Computed values

MgSn₃Zn₂O₆ (Cmm2) was studied in r²SCAN+D3(BJ), where its length of lattice vector a equals 5.446 Å, its b-axis length equals 16.34 Å, its c-axis lattice parameter equals 4.669 Å, its density ρ equals 4.854 g/cc and its average nearest-neighbor distance ⟨d_NN⟩ equals 2.034 Å.

CdZnS₂ (P3m1) ((0001)-plane biaxial strain: -1%) was studied in PET-OMAD-S+D3(BJ) (machine-learned potential), where its mean atomic volume equals 21.0 Å³ per atom.

RuIrO4 (Pmn21) was studied in SCAN (remark: doubtful: it includes the strain energy of another functional's geometry), where its heat of formation equals -1.11 eV atom⁻¹.

MgCd₃Zn₂S₆ (P3m1) ((11-20)-plane biaxial strain: -1%) was studied in PET-MAD-S 1.6 (machine-learned potential), where its elastic strain energy equals 1.255 meV per atom and its mean in-plane stress σ_∥ (positive = tensile) equals -0.887 GPa.

Within DFT (r2SCAN), Nb₅Te₄ (I4/m) (strained +3.38% in shear between [001] and [100]) is found to have a computed VBM–CBM gap of 0.00 eV.

Cd₃ZnS₄ (P-43m) was studied in DFT (LDA), where its hole effective mass (harmonic mean over directions) equals 0.277 m_e.

As measured, La2RhIn8 (P4/mmm) has a volume of 24.77 Å³/atom (293 K, diffraction). La₂RhIn₈ (P4/mmm) was studied in DFT (r2SCAN), where its mean atomic volume equals 25.3 Å³ per atom.

Within DFT (PBEsol), Rb₃RhH₆ (Fm-3m) (at a pressure of 3 GPa) is found to have a mean atomic volume of 14.5 Å³ per atom.